We ran HSE06 hybrid DFT on YAgSTe in Pmm2 and found that its calculated smallest valence-to-conduction band gap at the same k-point is 1.148 eV.

When anti-K2NiF4-type Ca4P2O (cell parameters taken from Ca4As2O) is calculated with HSE06@PBE, the calculated smallest valence-to-conduction band gap at the same k-point is 2.564 eV.

When trigonal Mo1 O8 Te1 Zr1 in P3m1 is calculated with HSE06@PBE, the calculated smallest valence-to-conduction band gap at the same k-point is 4.972 eV.

We ran GW (G0W0@PBE) on tetragonal C1 O2 Sn2 in I-4m2 (under an applied pressure of 6 GPa) and found that its calculated smallest valence-to-conduction band gap at the same k-point is 1.021 eV.

We ran HSE06 hybrid DFT on monoclinic Al4 As1 Ba2 P3 in P21 (under uniaxial strain of -1.5% in the [100] direction, other dimensions fixed) and found that its calculated smallest valence-to-conduction band gap at the same k-point is 1.654 eV.

We ran r2SCAN meta-GGA on AlInN2 in Cm (+0.75% biaxial strain in the (001) plane) and found that its calculated smallest valence-to-conduction band gap at the same k-point is 1.612 eV. Experiment gives Al0.5In0.5N (alloy, wurtzite, P63mc) an optical gap of 2.56 eV (film, sputtered on sapphire, degenerate n-type 10^20-10^21 cm-3, Burstein-Moss shifted).

We ran rSCAN on tetragonal Ca2 O8 Te1 W1 in I-4 (-3% biaxial strain in (100), no Poisson relaxation) and found that its calculated smallest valence-to-conduction band gap at the same k-point is 3.733 eV.

We ran TPSS on orthorhombic Ge1 Hf1 O8 Zr2 in Amm2 (under an applied pressure of 3 GPa) and found that its calculated smallest valence-to-conduction band gap at the same k-point is 2.891 eV.

When layered perovskite K2La2Ti3O10 (+1.6% biaxial strain in (110), no Poisson relaxation) is calculated with DFT (PBE), the calculated smallest valence-to-conduction band gap at the same k-point is 2.193 eV.

We ran PBE0@PBE on phenacite-type Ge3N4 and found that its calculated smallest valence-to-conduction band gap at the same k-point is 4.160 eV.

We ran DFT (PBEsol) on CaC2-I and found that its calculated smallest valence-to-conduction band gap at the same k-point is 2.167 eV.

When anatase-type ZrO2 ((110) in-plane biaxial strain of -3%) is calculated with DFT-LDA, the calculated smallest valence-to-conduction band gap at the same k-point is 3.913 eV. Experiment gives unstrained ZrO2 (monoclinic, P21/c) a smallest direct gap of 5.3 eV (electron energy loss spectroscopy).

We ran MS2 on monoclinic K2 P4 S7 in C2/c and found that its calculated smallest valence-to-conduction band gap at the same k-point is 2.050 eV.

When a free-standing 2D crystal of lead mercury selenide (PbHgSe2) is calculated with HSE03, the calculated smallest valence-to-conduction band gap at the same k-point is 0.896 eV.

We ran GFN1-xTB (tight binding) on monoclinic S1 Se3 W2 in P2/m ((001) in-plane biaxial strain of +2%) and found that its calculated smallest valence-to-conduction band gap at the same k-point is 1.706 eV.

We ran HSE06 hybrid DFT on monoclinic calcium vanadium nitride (Ca2VN3) in C2/c ((001) in-plane biaxial strain of +2.25%) and found that its calculated smallest valence-to-conduction band gap at the same k-point is 2.844 eV.

When cubic C in Fd-3m (+3.6% [110]/[001] shear strain) is calculated with PBEsol0, the calculated smallest valence-to-conduction band gap at the same k-point is 7.083 eV. In the lab, unstrained C (Fd-3m) shows a smallest direct gap of 7.3 eV (ultraviolet reflectance with Kramers-Kronig analysis).

We ran DFT (PBEsol) on tetragonal O2 Pb1 Se1 Zr1 in P4/mmm (under an applied pressure of 5 GPa) and found that its calculated smallest valence-to-conduction band gap at the same k-point is 0.918 eV.

We ran HSE06@PBE on orthorhombic magnesium zinc oxide (Mg3ZnO4) in Cmmm ((001) in-plane biaxial strain of -2%) and found that its calculated smallest valence-to-conduction band gap at the same k-point is 5.583 eV.

When rock salt CaO is calculated with GW (G0W0@PBE), the calculated smallest valence-to-conduction band gap at the same k-point is 6.193 eV. In experiments on it, the smallest direct gap is 6.88 eV (NaCl structure, 2 K, at X).

When monoclinic tantalum iridium oxide (TaIrO4) in P21/c (under an applied pressure of 5 GPa) is calculated with DFT (PBEsol), the calculated smallest valence-to-conduction band gap at the same k-point is 0.774 eV.

We ran HSE06@PBE on orthorhombic Ge1 O6 Si2 in C222 ((001) in-plane biaxial strain of -1.2%) and found that its calculated smallest valence-to-conduction band gap at the same k-point is 6.579 eV.

When orthorhombic zirconium titanium oxide (ZrTiO4) in Cmmm is calculated with rev-vdW-DF2, the calculated smallest valence-to-conduction band gap at the same k-point is 2.141 eV. In the lab, ZrTiO4 (alloy, Pbcn) shows a band gap of 3.65 eV (diffuse reflectance at room temperature).

We ran PBE+D3(BJ) on hexagonal sodium zinc phosphide (NaZnP) in P63mc and found that its calculated smallest valence-to-conduction band gap at the same k-point is 0.704 eV.

We ran HSE06@PBE on tetragonal barium strontium hafnium oxide (BaSrHf2O6) in P4/mmm (+1% strain applied along the [110] axis) and found that its calculated smallest valence-to-conduction band gap at the same k-point is 5.637 eV.

We ran vdW-DF-cx on rhombohedral Ca2 O8 P2 Sr1 in R-3m (+2.4% strain applied along the [0001] axis) and found that its calculated smallest valence-to-conduction band gap at the same k-point is 5.430 eV.

We ran r2SCAN+D3(BJ) on rhombohedral Mo1 S1 Te1 in R3m and found that its calculated smallest valence-to-conduction band gap at the same k-point is 1.513 eV.

When α-Si3N4 in P31c (under uniaxial strain of +1.6% in the [0001] direction, other dimensions fixed) is calculated with PBE0@PBE, the calculated smallest valence-to-conduction band gap at the same k-point is 7.043 eV. As measured, unstrained Si3N4 (P31c) has an optical gap of 5.6 eV (powder, diffuse reflectance edge).

When LuScSi2O7 in C2 is calculated with r2SCAN meta-GGA, the calculated smallest valence-to-conduction band gap at the same k-point is 5.457 eV.

We ran SCAN on rhombohedral indium gallium aluminum phosphide (In2Ga2AlP5) in R3m (under an applied pressure of 1 GPa) and found that its calculated smallest valence-to-conduction band gap at the same k-point is 1.305 eV.

When orthorhombic Ge1 S8 Sb2 Sc2 Sn1 in C222 is calculated with rSCAN, the calculated smallest valence-to-conduction band gap at the same k-point is 0.341 eV.

We ran PBEsol+D3 on B1 AgBr and found that its calculated smallest valence-to-conduction band gap at the same k-point is 2.959 eV. Experiment gives AgBr (phase not stated) a smallest direct gap of 4.44 eV (4.2 K, exciton peak plus binding energy, optical absorption).